MnI2 in Pnma
functional: r²SCAN+U+rVV10
magnetic moment: 0.00 μB per atom

Ge1 Ni9 Ti2 in R-3m, #166
functional: r2SCAN
magnetic moment: 0.00 μB per atom

B2 Ba3 O9 W1 in P1, #1
functional: r2SCAN
calculated band gap: 3.91 eV

Co2 Nb1 Ti1 in Fm-3m, #225
functional: r2SCAN
largest atomic moment: 1.54 μB
magnetisation: 0.61 T
size of the spin polarisation at Fermi level: 75 %
lead of parallel spins over the best other order: 12.4 meV per magnetic atom

HfAuIn in F-43m
functional: r2SCAN
density: 12.30 g/cm³
energy above competing phases: -56 meV/atom
cohesive energy: 4.59 eV/atom

shandite Co3Sn2S2
functional: PBE
magnetic moment: 0.14 μB per atom
experiment: saturation moment per atom = 0.1286 μB (single crystal, 2 K, SQUID magnetometry)

Ca1 Eu4 O5 in I4/m, #87
functional: r2SCAN
magnetic moment: 2.80 μB per atom

Tl2PdBr5Cl in I4mm
functional: r²SCAN+rVV10
volume: 28.5 Å³ per atom

zinc-blende CoO
functional: r²SCAN+U
formation energy: -1.23 eV per atom
experiment: CoO (Fm-3m): formation enthalpy = -237.9 kJ/mol

Ni1 Rb3 S3 in C2/m, #12
functional: r2SCAN
magnetic moment: 0.00 μB per atom

Cr3 Cs4 Pt3 S8 in Cmm2, #35
functional: PBE
calculated band gap: 1.11 eV

F6 Ni1 Tl2 in Fm-3m, #225
functional: HSE06
calculated band gap: 2.28 eV

Co4 Si7 Zr4 in I4/mmm, #139
functional: r2SCAN
density: 6.33 g/cm³
energy above competing phases: 10 meV/atom
cohesive energy: 5.72 eV/atom
states at Fermi level: 0.37 per eV per atom

H1 O4 P1 Sn1 in P2_1/c, #14
functional: G0W0 with the Bethe-Salpeter equation (from r²SCAN)
calculated optical gap by G0W0 and the Bethe-Salpeter equation: 5.15 eV
energy of the lowest direct exciton by G0W0 and the Bethe-Salpeter equation: 5.15 eV
calculated binding energy of the exciton that the optical gap counts: 0.56 eV

Mn2PN3 in P31
functional: r²SCAN+rVV10
magnetic moment: 1.67 μB per atom

YMnNi in P63/mmc
functional: r2SCAN
magnetic moment: 1.20 μB per atom

Co3 In2 Sn1 in P6/mmm, #191
functional: r2SCAN
largest atomic moment: 1.62 μB
magnetisation: 0.00 T
size of the spin polarisation at Fermi level: 0.0 %
lead of parallel spins over the best other order: -10 meV per magnetic atom

Cl2 F4 Pb1 Rb2 in I4/mmm, #139
functional: r2SCAN
formation energy: -2.27 eV per atom

As3 Cd2 Cs1 Mn2 in P6_3/mmc, #194
functional: r²SCAN+rVV10
density: 5.60 g/cm³
cohesive energy: 2.86 eV/atom

Bi1 I1 K2 O6 in R-3, #148
functional: PBE
volume: 15.2 Å³ per atom

NaBeSb in P63/mmc
functional: r2SCAN
electronic permittivity by r2SCAN: 8.64

Cs1 F6 Na1 Sn2 in P6_3mc, #186
functional: r2SCAN
magnetic moment: 0.00 μB per atom

MgTiMo2O6 in Imm2
functional: r²SCAN+U
calculated least direct gap: 1.90 eV

Ge1 Li2 Mg1 S4 in Pmn2_1, #31
functional: r2SCAN
density: 2.39 g/cm³
energy above competing phases: -12 meV/atom
cohesive energy: 3.77 eV/atom